Calculated properties

We ran PBE+D3(BJ) on Zr2N2ClBr [R3m] and found that its a-axis length is 3.619 angstrom, its unit cell dimension c is 28.36 angstrom, its density is 5.047 g/cm3, its average nearest-neighbour interatomic distance is 2.362 angstrom and its mean interlayer spacing ⟨d⟩ is 9.453 angstrom.
When Nb-site Ta (TaNb) in NbSiC2 [P63mc, hexagonal] (1 in 8) is calculated with DFT (PBE), the a-axis length is 3.225 angstrom, the unit cell dimension c is 11.04 angstrom, the average distance from the impurity site to the 4 nearest atoms is 2.085 angstrom and the atomic volume change ΔΩ/Ω0 is 0.032 %.
We ran PBE+D3(BJ) on ordered MoS0.25Se1.25Te0.5 [Pm, monoclinic] and found that its a-axis length is 5.740 angstrom, its unit-cell parameter b is 3.315 angstrom and its unit cell dimension c is 12.89 angstrom.
When Nb2CN [Pmmn, orthorhombic] is calculated with DFT (PBEsol), the a-axis length is 3.126 angstrom, the unit-cell parameter b is 4.397 angstrom and the unit cell dimension c is 6.274 angstrom.
When Zn-site Ag (AgZn) in ordered NaMg0.5Zn0.5As [P-4m2, tetragonal] (under -2% of biaxial strain in the (001) plane, 1 in 4) is calculated with DFT (PBEsol), the a-axis length is 4.138 angstrom, the unit cell dimension c is 7.265 angstrom, the average distance from the impurity site to the 8 nearest atoms is 2.795 angstrom and the atomic volume change ΔΩ/Ω0 is 0.912 %.
We ran DFT (PBE) on Te-site I (ITe) (site 2 of 2) in Pb4SnSe3Te2 [Cm, monoclinic] (1 in 6) and found that its a-axis length is 7.728 angstrom, its unit-cell parameter b is 4.424 angstrom, its unit cell dimension c is 18.86 angstrom, its average distance from the impurity site to the 6 nearest atoms is 3.430 angstrom and its atomic volume change ΔΩ/Ω0 is 0.959 %.
We ran r2SCAN meta-GGA on Ga substituting for Si in 2H-SiC [P63mc] (1 in 18) and found that its a-axis length is 3.083 angstrom, its unit cell dimension c is 5.076 angstrom, its average distance from the impurity site to the 4 nearest atoms is 2.001 angstrom and its atomic volume change ΔΩ/Ω0 is 1.139 %.
We ran r2SCAN meta-GGA on rock-salt YN [Fm-3m, cubic] and found that its a-axis length is 4.896 angstrom. Experimentally, it has a = 4.894 Å (B1).
When smithsonite (ZnCO3) [R-3c] is calculated with DFT (PBEsol), the a-axis length is 4.665 angstrom and the unit cell dimension c is 14.88 angstrom. In experiments on it, a = 4.653, c = 15.026 Å (smithsonite).
When NbMoSe4 [P-6m2] is calculated with rev-vdW-DF2, the a-axis length is 3.376 angstrom and the unit cell dimension c is 12.90 angstrom.
When ordered Ga0.5Al0.5As [P1, triclinic] is calculated with DFT-LDA, the a-axis length is 3.962 angstrom, the unit-cell parameter b is 6.522 angstrom and the unit cell dimension c is 10.47 angstrom.
We ran DFT (PBEsol) on Ge-site In (InGe) in ordered TiSi0.5Ge0.5 [Pmmm, orthorhombic] (1 in 8) and found that its a-axis length is 3.656 angstrom, its unit-cell parameter b is 3.797 angstrom, its unit cell dimension c is 4.333 angstrom, its average distance from the impurity site to the 12 nearest atoms is 2.822 angstrom and its atomic volume change ΔΩ/Ω0 is 1.134 %.
We ran DFT (PBEsol) on ordered Mg0.25Zn0.75S0.75Te0.25 [P3m1, trigonal] and found that its a-axis length is 3.970 angstrom and its unit cell dimension c is 12.97 angstrom.
We ran DFT (PBEsol) on In3NPSb [P3m1, trigonal] and found that its a-axis length is 4.034 angstrom and its unit cell dimension c is 10.41 angstrom.
We ran DFT (PBEsol) on a thin film exposing the (110) face of InAs (about 9 Å thick) and found that its a-axis length is 4.307 angstrom, its unit-cell parameter b is 6.091 angstrom, its average nearest-neighbour interatomic distance is 2.620 angstrom and its vertical height h between the lowest and highest atoms is 7.025 angstrom.
We ran DFT (PBE) on Zn-site Al (AlZn) (site 2 of 3) in ordered Cd0.5Zn0.5O [P3m1, trigonal] (1 in 9) and found that its a-axis length is 3.408 angstrom, its unit cell dimension c is 17.25 angstrom, its average distance from the impurity site to the 4 nearest atoms is 1.837 angstrom and its atomic volume change ΔΩ/Ω0 is -0.518 %.
When BaBe3O4 [P-62c, hexagonal] is calculated with DFT (PBE), the a-axis length is 4.683 angstrom and the unit cell dimension c is 9.274 angstrom.
We ran DFT (PBE) on Ga-site Hg (Hg_Ga) in A15 V3Ga [Pm-3n, cubic] (12.5% Hg) and found that its a-axis length is 4.807 angstrom, its average distance from the impurity site to the 12 nearest atoms is 2.773 angstrom and its atomic volume change ΔΩ/Ω0 is 1.286 %.
We ran DFT (PBE) on B-site N (NB) in LiB2C4 [Cmmm, orthorhombic] (1 in 8) and found that its a-axis length is 4.513 angstrom, its unit-cell parameter b is 7.787 angstrom, its unit cell dimension c is 3.792 angstrom, its average distance from the impurity site to the 3 nearest atoms is 1.478 angstrom and its atomic volume change ΔΩ/Ω0 is 0.096 %.
When N substituting for O (site 1 of 4) in LuScSi2O7 [C2] (1 in 21) is calculated with DFT (PBE), the a-axis length is 6.687 angstrom, the unit-cell parameter b is 8.720 angstrom, the unit cell dimension c is 4.749 angstrom, the avg. dopant–NN distance is 1.725 angstrom and the atomic volume change ΔΩ/Ω0 is 0.652 %.
We ran DFT (PBEsol) on Ir2Zn11 [I-43m, cubic] and found that its a-axis length is 8.989 angstrom. When it is measured, a = 9.107 Å (diffraction).
When P-site Si (SiP) (next to 2 Ga and 2 In) in ordered In0.5Ga0.5P0.5As0.5 [Cm, monoclinic] (11.1% Si) is calculated with DFT (PBE), the a-axis length is 13.72 angstrom, the unit-cell parameter b is 4.121 angstrom, the unit cell dimension c is 11.76 angstrom, the average distance from the impurity site to the 4 nearest atoms is 2.507 angstrom and the atomic volume change ΔΩ/Ω0 is 0.209 %.
We ran DFT (PBE) on AuCdSb [F-43m, cubic] and found that its a-axis length is 6.676 angstrom, its density is 9.625 g/cm3, its average nearest-neighbour interatomic distance is 2.891 angstrom and its mean interatomic distance between gold and its 8 nearest neighbouring atoms is 2.891 angstrom.
We ran DFT (PBEsol) on δ-WN [P-6m2, hexagonal] (under +0.8% of biaxial strain in the (0001) plane) and found that its a-axis length is 2.866 angstrom and its unit cell dimension c is 2.867 angstrom. When unstrained WN (delta, hexagonal, P-6m2) is measured, a = 2.893, c = 2.826 Å.
When NaCl-type LaP is calculated with DFT (PBEsol), the a-axis length is 5.978 angstrom. In experiments on it, a = 6.013 Å (NaCl type).
When Bi substituting for Pb (site 3 of 3) in Pb3ZrTi2O9 [P4mm] (1 in 6) is calculated with DFT (PBE), the a-axis length is 4.011 angstrom, the unit cell dimension c is 12.70 angstrom, the average distance from the impurity site to the 4 nearest atoms is 2.335 angstrom and the atomic volume change ΔΩ/Ω0 is -5.745 %.
We ran DFT (PBEsol) on Ta-site Ti (TiTa) in TaIrCo2 [P4/mmm, tetragonal] (25% Ti) and found that its a-axis length is 3.700 angstrom, its unit cell dimension c is 3.656 angstrom, its average distance from the impurity site to the 12 nearest atoms is 2.593 angstrom and its atomic volume change ΔΩ/Ω0 is -1.148 %.
We ran PBE+D3(BJ) on Nb-site Ta (TaNb) in NbWS4 [P-6m2, hexagonal] (11.1% Ta) and found that its a-axis length is 3.227 angstrom, its unit cell dimension c is 12.01 angstrom, its average distance from the impurity site to the 6 nearest atoms is 2.442 angstrom and its atomic volume change ΔΩ/Ω0 is 0.067 %.
We ran PBE+D3(BJ) on ordered Zr0.5Ti0.5SeTe [P2/m, monoclinic] (under -0.8% of biaxial strain in the (001) plane (on the ordered crystal's own axes)) and found that its a-axis length is 6.215 angstrom, its unit-cell parameter b is 3.646 angstrom and its unit cell dimension c is 6.453 angstrom.
We ran DFT (PBEsol) on Si substituting for Ga (site 2 of 3) in Ga3AlP4 [P3m1] (8.33% Si) and found that its a-axis length is 3.848 angstrom, its unit cell dimension c is 12.53 angstrom, its average distance from the impurity site to the 4 nearest atoms is 2.285 angstrom and its atomic volume change ΔΩ/Ω0 is -0.402 %.
We ran DFT (PBEsol) on GaB2P3 [P3m1, trigonal] and found that its a-axis length is 6.782 angstrom and its unit cell dimension c is 8.515 angstrom.
We ran DFT (PBEsol) on wurtzite MgTe and found that its a-axis length is 4.562 angstrom, its unit cell dimension c is 7.414 angstrom, its density is 3.775 g/cm3, its average nearest-neighbour interatomic distance is 2.788 angstrom and its shortest nearest-neighbor distance is 2.788 angstrom. In the lab, it shows a = 4.54, c = 7.39 Å (wurtzite, 298 K) and a density of 3.86 g/cm³ (wurtzite, calculated (X-ray) density).